DFT results

PBEsol predicts that Ag1 Cd2 Sc1 (#225) (+0.8% biaxial strain in the (111) plane) has a volume of 19.3 Å³ per atom.
PET-OMat-S (machine-learned potential) gives Be1 K1 Sb1 (#194) (remark: without LO-TO splitting) a highest zone-center phonon of 485 cm⁻¹.
r²SCAN+D3(BJ)-ATM predicts that stannite Cu2HgSnTe4 (+0.75% biaxial strain in the (001) plane) has a volume of 30.0 Å³ per atom.
rev-vdW-DF2 gives AlBN2 (Pm) (+1.2% biaxial strain in the (100) plane) a calculated smallest direct gap of 3.110 eV.
MACE-MPA-0 (machine-learned potential) predicts that P2 Sc1 Zr1 (#166) has a bulk modulus of 109 GPa.
LDA predicts that L12 PdCu3 has a volume of 11.9 Å³ per atom. As measured, it has a volume of 12.56 Å³/atom (diffraction).
HSE06 predicts that Hf2 Mo1 P5 Ta2 (#187) (on the lattice of Ta2Nb2MoP5) has a calculated band gap of 0.00 eV.
r²SCAN predicts that NiAs-type SnCu (P63/mmc) has a phonon-limited resistivity at 300 K of 5.9 μΩ cm.
r²SCAN gives Al5 N3 O3 (#25) a lowest optical phonon at the zone centre (negative if imaginary) of 118.2 cm⁻¹.
HSE06 predicts that Mo1 N3 Ta2 (#190) has a density of states within about 0.4 eV of the Fermi level of 0.271 states/eV per atom, a shear modulus (Hill average) of 155.4 GPa, a Young's modulus (Hill average) of 402.7 GPa, an elastic constant C11 of 504.9 GPa, an elastic constant C12 of 269.0 GPa and an elastic constant C13 of 193.4 GPa.
LAK gives Cs1 Se2 Y1 (#166) a calculated smallest direct gap of 3.032 eV.
HISS gives La2PdPtIn2Ga4 (C222) a density of states within about 0.4 eV of the Fermi level of 0.357 states/eV per atom and an energy of mixing from LaPdInGa2 and LaPtInGa2 in the I-4m2 structure of -1.268 meV/atom.
HSE06 predicts that Ga1 Ir1 Mg1 Ru1 (#216) (remark: without LO-TO splitting) has a highest zone-center phonon of 344 cm⁻¹.
LDA gives C2 Ta2 Zr1 (#71) a calculated band gap of 0.00 eV.
GW (G₀W₀@PBEsol) predicts that Bi2 Cs2 O5 (#1) (-2.25% uniaxial strain along [100], other dimensions held) has a calculated band gap of 3.19 eV.
PBEsol predicts that Cd1 S4 Se1 Zn4 (#44) has a hole mass (harmonic mean over directions) of 0.346 m_e, a shear modulus (Hill average) of 28.89 GPa, a Young's modulus (Hill average) of 76.44 GPa, a Poisson's ratio (Hill average) of 0.323 and a longitudinal speed of sound in a polycrystal of 4.886 km/s.